1. Cd$_2$Mn$_3$O$_8$ (C2/m, No. 12), biaxial ε$_∥$ = +1.5%, (010) plane: DFT (LDA) magnetic moment 0.69 μB per atom
2. CsCu$_2$Br$_3$ (Cmcm, No. 63): AM05 formation energy -0.87 eV/atom
3. NaLuO$_2$ (R-3m, No. 166): DFT-PBE minimum optical phonon frequency ω$_{min}$ at the Γ point (imaginary modes negative) 124.4 cm^-1
4. Ti$_2$AlO$_4$ (Fd-3m, No. 227), at p = 12 GPa: GFN1-xTB (tight binding) average DOS within approximately ±0.4 eV of the Fermi level 1.105 states/eV per atom
5. Cu$_2$ZnPbO$_4$ (P-3m1, No. 164): SevenNet-l3i5 (machine-learned potential) minimum optical phonon frequency ω$_{min}$ at the Γ point (imaginary modes negative) 27.60 cm^-1
6. BaSnTi$_2$O$_7$ (Imma, No. 74): DFT-r2SCAN m$_e$* 0.48 m_0
7. trigonal Ge$_2$Sb$_2$Te$_5$, biaxial ε$_∥$ = -0.8%, (0001) plane: DFT (LDA) E$_{strain}$ 1.045 meV/atom, mean in-plane normal stress in the tension-positive convention -0.729 GPa
8. RuCoSn$_8$ (I-4c2, No. 120): rev-vdW-DF2 average DOS within approximately ±0.4 eV of the Fermi level 0.449 states/eV per atom
9. InAlO$_3$ (R32, No. 155): DFT-PBEsol static dielectric constant ε$_0$ 13.1
10. ordered Hf$_{0.5}$Zr$_{0.5}$SnS$_4$ (P3m1, No. 156): DFT (LDA) m$_e$* 0.55 m_0
11. BaCo$_2$As$_2$ (I4/mmm, No. 139), at p = 20 GPa: optB88-vdW average DOS within approximately ±0.2 eV of the Fermi level 0.735 states/eV per atom
12. LaYAl$_2$S$_6$ (R32, No. 155), biaxial ε$_∥$ = +2.4%, (0001) plane: CHGNet 0.3.0 (machine-learned potential) E$_{strain}$ 8.436 meV/atom, mean in-plane normal stress in the tension-positive convention 2.661 GPa
13. MnPtF6 (R-3): PET-OMat-S (machine-learned potential) (remark: not the ground state) atomic volume 14.4 A^3/atom [experiment: volume = 13.30 Å³/atom (diffraction)]
14. ordered Sn$_{0.5}$GeSi$_{1.5}$N$_4$ (Pm, No. 6), biaxial ε$_∥$ = +1.2%, (001) plane: DFT-PBE (remark: doubtful) hole effective mass (harmonic mean over directions) 1.345 m_0
15. BaPbSn2O6 (Pmm2): DFT-PBE formation energy -1.76 eV/atom
16. fluorite SiO$_2$: SevenNet-0 (machine-learned potential) total-energy difference E − E_C2 1185 meV/atom